Formula; Space group; Method; Atomic volume [Å³/atom]; lab value
Nb₂Ni₃Ga; P6₃/mmc; r2SCAN; 13.3; -
CaPtGa3; I4mm; r²SCAN+rVV10; 19.1; -
BeSnP₂; I4̄2d; HSE06; 19.7; -
Ra₄ZrO₆; R3̄c; r2SCAN; 19.9; -
Sc₂SnO₅; Cmcm; r2SCAN; 13.4; -
MgHg2Te3; Cc; r²SCAN+rVV10; 34.3; -
Ca₆Cd₂O; C2/m; r²SCAN+rVV10; 27.5; -
CuGeAs2; I-42d; r²SCAN+rVV10; 21.0; -
BiCoO(PO4); P21/c; r²SCAN+U; 12.8; volume 12.66 Å³/atom (diffraction)
Pb₃₁CrSe₃₂; Fmm2; r²SCAN+rVV10; 28.7; -
NbNi₆Te₂; I4̄m2; r2SCAN; 15.7; -
LiCaP; Pnma; optB86b-vdW; 18.7; -
Ti₂Al₃; P4/m; r2SCAN; 15.9; -
Hg₇Cd₂₄WTe₃₂; P222; r²SCAN+rVV10; 34.5; -
Sc₂C; R3̄m; r2SCAN; 17.7; -
RuSb; Pnma; PBEsol; 18.1; volume 18.15 Å³/atom (diffraction)
Sc₁₆MgCo₂₄Ir₇; C2/m; r2SCAN; 14.5; -
LaNiZn4; P-6m2; r2SCAN; 17.0; -
La15Cu16AlO48; R3; r²SCAN+U; 11.5; -
GeSiTe₃; P2₁/c; r2SCAN; 36.4; -
In3AsSe6; Cm; HSE06+D3; 23.6; -
LiGeTe₂; P1̄; r2SCAN; 29.4; -
MgPt₁₅Si₂₄; P3m1; r2SCAN; 16.1; -
LiRhIn2; Fm-3m; PBEsol; 16.6; -